HSE06 gives Fe9Al2Ge (P-3m1) a volume of 12.8 Å³/atom. r2SCAN gives Ga$_{2}$NiCo$_{4}$Cu (#166) a density of states within about 0.2 eV of the Fermi level of 0.826 states/eV per atom, a spin polarisation near the Fermi level of -55.64 % and a largest spin moment on one atom of 1.378 μB. PBEsol predicts that BiTi$_{2}$LaO$_{6}$ (#107) has a spin polarisation near the Fermi level of 30.98 % and a largest spin moment on one atom of 0.317 μB. PET-OMat-S (machine-learned potential) predicts that Mg2ScWO6 (R3) (R3 order with 75% unlike pairs) has a volume of 11.4 Å³/atom. TPSS gives Al$_{7}$P$_{4}$Sb$_{3}$ (#160) (remark: doubtful: the gap is so narrow that the bands may be inverted) a hole mass (harmonic mean over directions) of 0.305 m_e. MACE-MPA-0+D3(BJ) (machine-learned potential) predicts that InAl2As3 (Cc) has a volume of 24.4 Å³/atom. r2SCAN+rVV10 predicts that YLaO$_{2}$Te (#107) (biaxially strained by -1.6% in the (001) plane) has a hole mass (harmonic mean over directions) of 0.469 m_e, an energy relative to the unstrained cell of 6.448 meV/atom and a mean in-plane stress, positive in tension of -3.219 GPa. HSE06 gives AlZn$_{2}$Au$_{8}$ (#12) (biaxially strained by -3% in the (100) plane, cell otherwise fixed) a calculated band gap of 0.00 eV. BEEF-vdW gives BiCs$_{3}$O$_{4}$ (#44) a formation energy of -1.33 eV/atom. WC predicts that Ni$_{3}$Sr$_{2}$Sb$_{4}$ (#115) has a calculated band gap of 0.00 eV. r2SCAN predicts that Al$_{2}$CuO$_{4}$ (#227) (-0.5% [001] uniaxial strain) (remark: doubtful: the cells may differ in a second way, such as a distortion that only some of them made, so their differences needn't come from the stated change) has a density of states within about 0.4 eV of the Fermi level of 0.275 states/eV per atom, a spin polarisation near the Fermi level of -90.98 %, a largest spin moment on one atom of 0.702 μB, an energy relative to the unstrained cell of -6.620 meV/atom and a uniaxial stress, positive in tension of 6.806 GPa. HSE06 predicts that YbSe (#221) has a calculated smallest direct gap of 0.723 eV. RS-DDH predicts that VKCl$_{6}$ (#216) (-2% [111] uniaxial strain) has a calculated smallest direct gap of 2.743 eV. r2SCAN predicts that HfTa2VC3 (R3m) (-1% biaxial strain in the (0001) plane) has a strain normal to the (0001) plane of 0.723 %. rVV10 gives C6H4BrNO (P21) a volume of 11.7 Å³/atom. Experimentally, it has a volume of 11.84 Å³/atom (100 K, diffraction). r2SCAN+rVV10 predicts that V$_{3}$WS$_{2}$Se$_{6}$ (#156) (same cell size and shape as WMo$_{3}$S$_{2}$Se$_{6}$) has a magnetic moment of 0.25 μB/atom. LDA predicts that IrTi$_{2}$WO$_{8}$ (#35) (under uniaxial strain of +1.5% in the [001] direction, other dimensions fixed) has a calculated band gap of 0.00 eV. r2SCAN predicts that Al$_{3}$GaN$_{3}$As (#156) has a volume of 13.2 Å³/atom. r2SCAN gives MgPbSrH$_{6}$ (#156) a median energy of the optical transitions of 4.794 eV. r2SCAN+D3(BJ) predicts that NbTaS$_{4}$ (#8) has a formation energy of -1.27 eV/atom. rVV10 predicts that SiF$_{4}$ (#15) (biaxially strained by +2% in the (001) plane) has a volume of 14.3 Å³/atom. When unstrained SiF4 (I-43m) is measured, the volume is 15.83 Å³/atom (diffraction). rigid-ion Morse (force field) predicts that cubic BaTiO3 (Pm-3m) (-2.4% biaxial strain in the (001) plane) has a volume of 12.6 Å³/atom. In the lab, unstrained BaTiO3 (Pm-3m) shows a volume of 13.14 Å³/atom (298 K, diffraction). HSE12s gives MgNi2B2 (I4/mmm) an elastic constant C33 of 299.1 GPa, an elastic constant C44 of 93.83 GPa, a Poisson's ratio (Hill average) of 0.315, a longitudinal speed of sound in a polycrystal of 7.366 km/s, a transverse speed of sound in a polycrystal of 3.826 km/s and an elastic Debye temperature of 598.2 K. PBEsol predicts that SnGe$_{3}$Si$_{10}$ (#160) (biaxially strained by -1% in the (0001) plane) has a volume of 21.1 Å³/atom. PBEsol gives Pd$_{9}$V$_{7}$ (#139) a density of states within about 0.4 eV of the Fermi level of 1.045 states/eV per atom. HSE06 gives Sr$_{5}$N$_{2}$Se$_{2}$ (#12) (biaxially strained by +1.5% in the (001) plane) a lattice constant a of 14.44 Å, a lattice constant b of 5.109 Å, a lattice constant c of 8.133 Å, a density of 4.264 g/cm³, a mean distance to the nearest neighbour of 2.696 Å and a shortest distance from Se to its first shell of neighbours of 3.083 Å. vdW-DF-C09 predicts that TiNi2Sb (Fm-3m) (on the lattice of ZrNi2Sb) has a calculated band gap of 0.00 eV. MACE-MPA-0 (machine-learned potential) gives Si$_{3}$C$_{2}$Sn (#156) (biaxially strained by +1.5% in the (0001) plane, cell otherwise fixed) an energy relative to the unstrained cell of 4.957 meV/atom and a mean in-plane stress, positive in tension of 3.322 GPa. PBEsol gives W$_{4}$MoTa (#12) a volume of 15.9 Å³/atom. HSE06+D3(BJ) predicts that C2H8IN (C2/m) (at 3 GPa) has a volume of 9.3 Å³/atom. PET-OMat-S (machine-learned potential) gives Ga$_{2}$Mn$_{2}$Si (#164) (biaxially strained by -3% in the (0001) plane) an energy relative to the unstrained cell of 20.26 meV/atom and a mean in-plane stress, positive in tension of -7.553 GPa. LDA gives AlFeRu$_{2}$ (#225) (biaxially strained by +0.8% in the (110) plane) (remark: not the ground state) an orbital moment of the most magnetic element of 0.081 μB, an energy relative to the unstrained cell of 2.405 meV/atom and a mean in-plane stress, positive in tension of 3.776 GPa.